Q: What does HSE06 hybrid DFT give for Nb3W5 (Im-3m)?
A: The cell volume per atom is 16.4 Å^3/atom.

Q: What does PET-OMat-S (machine-learned potential) give for CaAgBi (P-6m2)?
A: The cell volume per atom is 27.8 Å^3/atom.

Q: What does DFT (PBEsol) give for B2 CoGa (Pm-3m)?
A: The cell volume per atom is 11.4 Å^3/atom.
Experimentally, it has a volume of 11.92 Å³/atom (diffraction).

Q: What does rev-vdW-DF2 give for MoSe$_{4}$Ta$_{2}$Te$_{2}$ (P-6m2)?
A: The cell volume per atom is 23.7 Å^3/atom.

Task: estimate the MACE-MPA-0 (machine-learned potential) result for B$_{6}$Co$_{21}$Sn$_{2}$ (Fm-3m).
Answer: cell volume per atom 10.2 Å^3/atom

Task: estimate the r2SCAN meta-GGA result for Ag$_{3}$Al$_{3}$Co (R3m).
Answer: cell volume per atom 15.6 Å^3/atom

Task: estimate the DFT (PBEsol) result for BaRh$_{3}$Sn$_{2}$ (P6/mmm) ((11-20) biaxial strain, ε = -3%).
Answer: cell volume per atom 19.9 Å^3/atom

Task: estimate the vdW-DF-cx result for GePtS$_{3}$Se (Pm).
Answer: cell volume per atom 19.9 Å^3/atom

Task: estimate the BEEF-vdW result for FH$_{5}$Rb$_{2}$Si (I4mm).
Answer: cell volume per atom 16.6 Å^3/atom

Q: What does DFT (PBEsol) give for Au$_{2}$Ge$_{3}$ (P6$_{3}$/mmc)?
A: The cell volume per atom is 19.7 Å^3/atom.

Q: What does r2SCAN meta-GGA give for Cu$_{4}$Ti$_{3}$ (I4/mmm) ((001) biaxial strain, ε = +2.4%)?
A: The cell volume per atom is 14.1 Å^3/atom.
In the lab, unstrained Cu4Ti3 (I4/mmm) shows a volume of 13.86 Å³/atom (diffraction).

Task: estimate the r2SCAN meta-GGA result for HgNa$_{2}$S$_{2}$SnTe$_{2}$ (Fmm2).
Answer: cell volume per atom 32.4 Å^3/atom

Q: What does r²SCAN+rVV10 give for ReWTe4 (P-3m1) (remark: doubtful)?
A: The cell volume per atom is 26.0 Å^3/atom.

Q: What does r²SCAN+D3(BJ) give for C$_{6}$H$_{16}$O$_{14}$ (P-1) (at a pressure of 8 GPa)?
A: The cell volume per atom is 6.1 Å^3/atom.
When C6H16O14 (P-1) at ambient pressure is measured, the volume is 7.50 Å³/atom (295 K, diffraction).

Task: estimate the r²SCAN+D3(BJ) result for Sb4S3Se2Te (P3m1).
Answer: cell volume per atom 26.8 Å^3/atom

Task: estimate the r2SCAN meta-GGA result for SiSe2 (P21/c).
Answer: cell volume per atom 26.7 Å^3/atom
Experimentally, SiSe2 (Ibam) has a volume of 28.28 Å³/atom (diffraction).

Q: What does r2SCAN meta-GGA give for ordered Al$_{0.625}$Ga$_{0.375}$N (C222) (-1.5% [100] uniaxial strain)?
A: The cell volume per atom is 8.6 Å^3/atom.

Task: estimate the MACE-MPA-0 (machine-learned potential) result for SrBi2TiO6 (R3).
Answer: cell volume per atom 15.5 Å^3/atom

Q: What does GFN1-xTB (tight binding) give for wurtzite GaAs (P63mc) (-1.5% biaxial strain in the (11-20) plane)?
A: The cell volume per atom is 23.6 Å^3/atom.
In experiments on unstrained GaAs (F-43m), the volume is 22.59 Å³/atom (diffraction).

Q: What does DFT (PBEsol) give for Pb2TiO4 (I4/mmm)?
A: The cell volume per atom is 13.8 Å^3/atom.

Q: What does r2SCAN meta-GGA give for C$_{2}$Nb$_{3}$P$_{2}$Ti (P3m1)?
A: The cell volume per atom is 13.4 Å^3/atom.

Q: What does DFT (PBEsol) give for CaCuO$_{2}$ (Pmmn)?
A: The cell volume per atom is 11.4 Å^3/atom.

Task: estimate the SevenNet-0 (machine-learned potential) result for F$_{6}$Li$_{2}$Sn (P-31m).
Answer: cell volume per atom 11.4 Å^3/atom

Q: What does SevenNet-0 (machine-learned potential) give for NiO$_{4}$Zn$_{2}$ (Imma) ((010) biaxial strain, ε = -0.75%)?
A: The cell volume per atom is 10.5 Å^3/atom.